crystal, symmetry, case, functional, remark, cell volume per atom [Å³/atom], expt.
ZnAuAlO4, "R3m, #160", -, GGA-PBEsol, -, 11.3, -
Ru4GeSi, "P-6m2, #187", -, MACE-MPA-0 (machine-learned potential), -, 13.7, -
W7Mo, P-4m2, -3% uniaxial strain along [110], r²SCAN, -, 16.0, -
TiMoRu2, P4/mmm, -, GGA-PBEsol, -, 14.3, -
NaPb3, "Pm-3m, #221", -, GGA-PBE, -, 30.1, volume 28.93 Å³/atom (diffraction)
InGaO3, "R-3c, #167", -, MACE-MPA-0 (machine-learned potential), -, 11.2, InGaO3 (P63/mmc): volume 11.42 Å³/atom (diffraction)
beta-SiC, -, +2% equibiaxial strain in (111), PET-OMAD-S (machine-learned potential), -, 10.7, unstrained SiC (F-43m): volume 10.35 Å³/atom (diffraction)
Nb3Mo3Al2, "R32, #155", -1% equibiaxial strain in (0001), revPBE, -, 16.4, -
PtTe2, P-3m1, at 3 GPa, DFT-LDA, -, 23.0, PtTe2 (P-3m1) at ambient pressure: volume 24.43 Å³/atom (diffraction)
hcp Mg, "P63/mmc, #194", -, DFT-LDA, -, 21.6, volume 23.24 Å³/atom (diffraction)
Cs2PbSnF6, "P4/mmm, #123", -, r²SCAN, -, 21.9, -
NaLiHgTe2, P-4m2, -, GGA-PBEsol, -, 30.1, -
YScGaN3, "Cm, #8", +3% equibiaxial strain in (001), PET-MAD-S 1.6+D3(BJ) (machine-learned potential), -, 12.3, -
PdAg2Sn, "Fm-3m, #225", -, RPBE, -, 19.1, -
SiGe, "P-6m2, #187", external pressure of 1.5 GPa, SCAN, -, 21.0, -
ZnSiN2, R-3m, -, SevenNet-0 (machine-learned potential), -, 8.8, -
Hf2ZrNbO8, "Amm2, #38", uniaxial strain ∥ [100]: +1.5%, PET-OMat-S (machine-learned potential), -, 11.3, -
InAl2Sb3, "P1, #1", uniaxial strain ∥ [001]: +1.5%, PET-OMAD-S (machine-learned potential), -, 31.0, -
Hf3NbFe8, P3m1, -0.8% uniaxial strain along [0001], GGA-PBE, -, 13.8, -
SnSi2, "C2/m, #12", -, GGA-PBE, -, 25.0, -
LuNbO2, R-3m, -, MACE-MPA-0 (machine-learned potential), -, 12.3, -
MnFe2Al, "I4/mmm, #139", +0.75% equibiaxial strain in (100), SevenNet-l3i5 (machine-learned potential), -, 11.6, -
ThSbTe, P4/nmm, -, AM05, -, 28.9, -
Ru2NbN2, "R3m, #160", -, GGA-PBE, doubtful: the cell's symmetry or starting geometry may have kept it from a lower structure, 12.0, -
MgZnO2, "R-3m, #166", uniaxial strain ∥ [11-20]: +3%, PET-OMat-S (machine-learned potential), -, 10.1, -
Ag2CdTl, "Pmm2, #25", uniaxial strain ∥ [100]: -2%, PET-MAD-S 1.6 (machine-learned potential), -, 20.5, -
HgZn3S3Te, Cm, -0.75% uniaxial strain along [001], r²SCAN, -, 23.0, -
In2O, "Pn-3m, #224", -, GGA-PBEsol, -, 21.0, -
Hg2ZnS2Se, "P3m1, #156", -, r²SCAN, -, 25.0, -
ZrTiSi4, "Amm2, #38", -2.4% equibiaxial strain in (100), DFT-LDA, -, 14.4, -
WPt3, "I4/mmm, #139", -1.5% equibiaxial strain in (001), EAM (force field), -, 15.8, -
InSb, -, uniaxial strain ∥ [111]: +0.8%, DFT-LDA, -, 34.1, unstrained InSb (F-43m): volume 34.12 Å³/atom (diffraction)